DFT results

| compound | space group | system | observed | method | remark | result |
|---|---|---|---|---|---|---|
| Ra$_5$Nb$_{10}$O$_{19}$ | I4/mmm, no. 139 | - | - | r²SCAN | - | compression modulus 160 GPa |
| La$_2$Cu$_2$O$_5$ | Pbam, no. 55 | - | volume 12.53 Å³/atom (diffraction) | r²SCAN+U | - | atomic volume 12 A^3/atom |
| Ti$_2$TaAu$_2$N$_2$ | P6$_3$/mmc, no. 194 | - | - | r²SCAN | - | E$_f$ -1.0 eV per atom |
| magnesium ferrite (MgFe$_2$O$_4$) | C222$_1$, no. 20 | - | MgFe2O4 (P4122): volume 9.98 Å³/atom (diffraction) | r²SCAN | - | atomic volume 10 A^3/atom |
| Ba$_7$Sr$_6$Hg(O$_2$)$_{14}$ | P1, no. 1 | - | - | DD-r²SCANH with spin-orbit coupling | - | theoretical bandgap 4.7 eV |
| Mn$_3$Ir | P6$_3$/mmc, no. 194 | (10$\bar{1}$3) surface plane | - | r²SCAN | - | workfunction 4.2 eV |
| HfMo7N12 | Cm | (112) surface | - | PBEsol | - | E$_{surf}$ 1.9 J/m² |
| BaAu2O4 | I41/a | - | - | an optimally tuned hybrid with spin-orbit coupling | - | theoretical bandgap 3.1 eV |
| Tm$_2$O$_2$Te | I4/mmm, no. 139 | (001) surface plane | - | r²SCAN | - | E$_{surf}$ 0.7 J/m² |
| strontium carbide (SrC$_2$) | C2/m, no. 12 | - | - | a search for surface states (r²SCAN) | - | semilocal-DFT surface bandgap 2.54 eV |
| lanthanum orthotellurate (La$_2$TeO$_6$) | P321, no. 150 | - | - | r²SCAN | - | atomic volume 16 A^3/atom |
| ScOI | Pmmn | - | - | HSE06 | - | theoretical bandgap 3.1 eV |
| Zr$_2$O$_2$SeS | P4mm, no. 99 | - | - | r²SCAN+rVV10 | - | atomic volume 16 A^3/atom |
| IrZn | P-6m2 | face: (0 0 1) | - | a learned potential, on slabs that it relaxed and DFT didn't | - | Wulff-averaged surface energy from slabs optimized by a machine learning interatomic potential without DFT relaxation 2.27 J/m²; percentage area of the dominant form in the equilibrium habit, from slabs optimised with a machine-learned interatomic potential and not DFT 35 %; equilibrium morphology flatness from MLFF-optimised slabs without DFT re-optimisation 1; Wulff shape elongation (MLIP-relaxed slabs, no DFT relaxation) 1.07; Wulff shape sphericity (MLIP-relaxed slabs, no DFT relaxation) 0.94; {001} contribution to the surface area of the equilibrium crystal shape (ECS), from slabs optimized with an ML potential rather than DFT 14 % |
| Sc$_2$P$_3$N$_7$ | P$\bar{4}$2$_1$m, no. 113 | - | - | r²SCAN | - | atomic volume 10 A^3/atom |
| Co2Ga3 | P-3m1 | - | - | r²SCAN | - | average formation energy E$_f$ for a vacancy set 0.60 eV |
| La$_{10}$Mg$_5$Ga$_2$Ge$_3$O$_{29}$ | P1, no. 1 | - | - | r²SCANh | - | net spin moment 0.0 Bohr magnetons per atom |
| La$_7$Se$_{10}$ | I$\bar{4}$, no. 82 | - | - | r²SCAN | - | atomic volume 28 A^3/atom |
| Bi$_2$Mg$_8$O$_{11}$ | P$\bar{1}$, no. 2 | - | - | HSE06 | - | E$_f$ -2.4 eV per atom |
| Ge4TeSe3 | Pmn21 | - | - | r²SCAN+rVV10 | - | E$_f$ -0.1 eV per atom |
| AlZr$_3$Si$_2$Se$_3$ | P$\bar{4}$m2, no. 115 | - | - | r²SCAN | - | shear modulus 76 GPa; modulus of elasticity 186 GPa |
| Cu2Cd3Zn4GeS10 | Pmm2 | - | - | r²SCAN+rVV10 | - | E$_f$ -0.7 eV per atom |
| BaCu$_2$O$_2$ | I4$_1$/amd, no. 141 | (100) surface plane | - | r²SCAN | - | valence band maximum below the vacuum level 3.4 eV |
| Fe$_4$Ni$_5$Pt$_3$ | Pmmm, no. 47 | - | - | r²SCAN | - | largest atomic magnetic moment 3.26 μB; volume magnetization μ$_{0M}$ 1.40 T; absolute DOS spin polarization at E$_F$ 65 %; energy change from FM to the most stable non-FM ordering 78 meV per magnetic atom |
| Zr$_8$ZnAl$_5$ | Cmmm, no. 65 | (113) surface plane | - | r²SCAN | - | E$_{surf}$ 2.0 J/m² |
| In$_{32}$GeBi$_{30}$Te | P$\bar{4}$3m, no. 215 | - | - | r²SCAN+rVV10 | - | net spin moment 0.0 Bohr magnetons per atom |
| As2Se2S | C2/m | (101) surface | - | r²SCAN+D4 | - | E$_{surf}$ 0.2 J/m² |
| Na$_2$MgGeO$_4$ | I$\bar{4}$, no. 82 | (100) surface plane | - | RPBE | on (100), nearest to O | activation barrier E$_a$ for dissociating gaseous H$_2$ on the surface, calculated with the RPBE functional 0.25 eV; transition-state energy E$_{TS}$ for dissociative adsorption of H$_2$ with the RPBE functional 0.25 eV |
| YNi$_2$P$_2$ | I4/mmm, no. 139 | - | - | r²SCAN | - | compression modulus 156 GPa |
| K$_2$CdSiO$_4$ | I$\bar{4}$, no. 82 | - | - | r²SCAN | - | shear modulus 19.7 GPa; modulus of elasticity 53.2 GPa |
| CsRbMo$_3$Tc$_3$Sb$_3$Se$_3$ | P2$_1$/m, no. 11 | - | - | r²SCAN+rVV10 | - | shear modulus 17 GPa; modulus of elasticity 44 GPa |
| AlVO$_3$ | R3c, no. 161 | - | - | HSE06 | - | theoretical bandgap 2.9 eV |